compound; symmetry; system; method; remark; result; experiment
C2Cl4N3Sb; Cmcm, #63; -; rVV10; -; calculated smallest direct gap 1.125 eV; -
C3H6O; P21/c, #14; at p = 1.5 GPa; PBE0-1/3; -; calculated smallest direct gap 6.943 eV; -
CoSnTe; P21/c, #14; using the RhSnTe cell parameters; HSE06 hybrid DFT; -; "calculated smallest direct gap 0.379 eV; 50th-percentile optical transition energy 1.906 eV"; -
reidite (ZrSiO4); -; biaxially strained by -0.75% in the (110) plane; CAM-B3LYP; -; calculated smallest direct gap 9.520 eV; -
AlGa4NP4; R3m, #160; biaxially strained by -1.5% in the (0001) plane; HSE06 hybrid DFT; -; "calculated smallest direct gap 0.848 eV; strain energy per atom 5.761 meV atom⁻¹; mean biaxial stress (tension positive) -3.433 GPa"; -
HBr3; P21/m, #11; -; ωB97X; -; "calculated smallest direct gap 7.015 eV; 50th-percentile optical transition energy 14.25 eV"; -
Ba2OTe; P4/nmm, #129; under biaxial strain of -3% in the (001) plane, other dimensions fixed; SCAN0; -; "calculated smallest direct gap 3.437 eV; 50th-percentile optical transition energy 7.571 eV"; Ba2OTe (P4/nmm): optical gap = 2.93 eV (for light polarised perpendicular to c, at an unstated temperature, by optical absorption, on a thin flake of a single crystal)
BaSBr; C2/m, #12; -; DD-RSH-CAM; -; calculated smallest direct gap 4.017 eV; -
C16H11IO; P1, #1; -; rVV10; doubtful: the cell isn't fully relaxed; calculated smallest direct gap 1.963 eV; -
CuInTe2; I-42d; -2% biaxial strain in the (001) plane; HSE06 hybrid DFT; -; calculated smallest direct gap 1.007 eV; unstrained CuInTe2 (I-42d): band gap = 1.06 eV
chalcopyrite CuTlTe2; -; -; r2SCANh; doubtful: the k-mesh, or the interpolation on it, may be too coarse; calculated smallest direct gap 0.181 eV; -
Zn3Si2GeP6; C2, #5; -; r2SCANh; -; calculated smallest direct gap 1.482 eV; -
normal spinel MgAl2O4; -; uniaxial [111] strain of -1.5%; WC; -; calculated smallest direct gap 5.298 eV; -
Ba3SnO4; Amm2, #38; -; HSE06 hybrid DFT; -; "calculated smallest direct gap 3.233 eV; 50th-percentile optical transition energy 8.414 eV"; -
C10HgMn2O10; P-1, #2; at p = 4.5 GPa; rVV10; -; calculated smallest direct gap 2.748 eV; -
YLu2TaO7; Cmcm, #63; using the LaLu2TaO7 cell parameters; HSE06 hybrid DFT; -; calculated smallest direct gap 5.037 eV; -